With DFT (PBEsol), we obtain for monoclinic IrRhAl<sub>4</sub> [C2/m] an average DOS within approximately ±0.2 eV of the Fermi level of 0.218 states/eV per atom, a G<sub>H</sub> of 109.5 GPa, a Young's modulus E in the Hill approximation of 273.3 GPa, a ν<sub>VRH</sub> of 0.248, a speed of sound (longitudinal, polycrystalline) of 6.386 km s⁻¹ and a speed of sound (shear waves, polycrystal) of 3.697 km s⁻¹. With DFT (PBEsol), we obtain for a neutral Zn vacancy (site 3 of 3) in Hf4NbZn5 [P4/mmm] (40-atom cell, from the pure elements) a formation energy E<sub>f</sub> of 1.81 eV. Calculations on cubic Ta [Pm-3n] with EAM (force field) yield an average volume per atom of 18.5 Å³/atom. In the lab, Ta (P-421m) shows a volume of 18.44 Å³/atom (295 K, diffraction). Calculations on a (100) slab of orthorhombic ordered Mg<sub>0.2</sub>Hg<sub>0.8</sub>S<sub>0.2</sub>Te<sub>0.8</sub> [Imm2] (slab thickness = 9.1 Å) with r2SCAN meta-GGA yield an ionization potential (IP) of 5.27 eV. With r2SCAN meta-GGA, we obtain for a zirconium dopant on an yttrium site (next to 3 Bi, 2 Ga and 10 Y) in hexagonal Y<sub>10</sub>Ga<sub>3</sub>Bi<sub>3</sub> [P-62m] (substituted fraction x = 1/20) an energy of substitution of 0.92 eV. Calculations on a (110) slab of tetragonal FeNiZn<sub>2</sub> [P4/mmm] (slab thickness = 5.5 Å) with DFT-LDA yield a work function Φ of 4.17 eV. Calculations on Pb2AuI7 [P-1] with PBEsol+D3(BJ) yield a computed lowest direct bandgap of 0.944 eV. Calculations on CsCdInP2 [C2/m] with HSE06 hybrid DFT yield an average volume per atom of 31.0 Å³/atom. With mBEEF, we obtain for a neutral gallium monovacancy in tetragonal MnGaAl [P4<sub>2</sub>/mmc] (24-atom simulation cell) an average DOS within approximately ±0.4 eV of the Fermi level of 0.493 states/eV per atom, a spin polarization near E<sub>F</sub> of -28.94 %, a total spin moment m<sub>s</sub> of the cell of 18.4 Bohr magnetons and a maximum site-projected spin moment of 2.865 Bohr magnetons. Calculations on tetragonal CoCuSn<sub>4</sub> [P4/mmm] with r2SCAN meta-GGA yield an average DOS within approximately ±0.2 eV of the Fermi level of 0.392 states/eV per atom. With DFT (PBEsol), we obtain for a neutral oxygen interstitial defect in trigonal CsMnVCl<sub>6</sub> [P312] (27-atom host supercell, chemical potentials taken from the elemental phases) a formation energy E<sub>f</sub> of 2.34 eV. Calculations on a (001) slab of tetragonal BeP<sub>2</sub> [P4<sub>1</sub>2<sub>1</sub>2] (slab thickness = 17.0 Å) with HSEsol yield a conduction band minimum below the vacuum level of 3.91 eV. Calculations on a phosphorus dopant on an oxygen site in orthorhombic inverse perovskite Sr<sub>3</sub>SiO (substituted fraction x = 1/8) with r2SCAN meta-GGA yield a computed widest gap in the density of states around E<sub>F</sub> of 0.748 eV and a computed HOMO-LUMO gap of 0.000 eV. As measured, Sr3SiO (Pnma) has an optical gap of 0.84 eV (from a Tauc plot for a direct gap, at room temperature, by diffuse reflectance, on a pressed powder). Calculations on the (010) surface of CoNiAl3 [Imm2] (7.3 Å film) with DFT (PBEsol) yield an average DOS within approximately ±0.2 eV of the Fermi level of 0.726 states/eV per atom, a spin polarization near E<sub>F</sub> of -20.01 % and a maximum site-projected spin moment of 0.937 Bohr magnetons. With r²SCAN+rVV10, we obtain for a (110) slab of orthorhombic Cd<sub>2</sub>HgTe<sub>3</sub> [Cmc2<sub>1</sub>] (slab thickness = 13.8 Å) an ionization potential (IP) of 5.47 eV. With DFT (PBEsol), we obtain for orthorhombic ordered Sc<sub>0.5</sub>In<sub>1.5</sub>TiZnN [Fmmm] an average volume per atom of 16.7 Å³/atom.